DFT results

ZnV3O7 [Pnma] was studied in r2SCANh, where its formation energy equals -2.50 eV per atom.
Within r2SCAN+U, YVO4 [I41/amd, No. 141] is found to have a volume of 13.3 Å³ per atom. Measurements on it find a volume of 13.28 Å³/atom (diffraction).
Within r²SCAN, CoRuO4 [Cmmm, No. 65] is found to have a largest atomic moment of 0.36 μB, a magnetisation of 0.00 T, a size of the spin polarisation at Fermi level of 0.00 % and a lead of parallel spins over the best other order of -14 meV per magnetic atom.
Within r²SCAN, CsCl-type ScAg (spin polarisation off) is found to have a density of 6.37 g/cm³, a cohesive energy of 3.71 eV/atom and a states at Fermi level of 0.683 per eV per atom.